Calculated properties

Task: estimate the DFT-PBEsol result for LaCaAlTiO$_6$ [#216].
Answer: atomic volume 11.0 Å³/atom

Q: What does WC give for Pt$_2$PdNiGe$_4$ [#6] (at 4.5 GPa)?
A: The atomic volume is 15.2 Å³/atom.

Task: estimate the PET-OMAD-S (machine-learned potential) result for Mg$_4$GaSb [#166].
Answer: atomic volume 23.9 Å³/atom

Q: What does DFT-PBEsol give for rutile-type CaBr$_2$?
A: The atomic volume is 32.8 Å³/atom.
Experimentally, CaBr2 (Pnnm) has a volume of 32.74 Å³/atom (diffraction).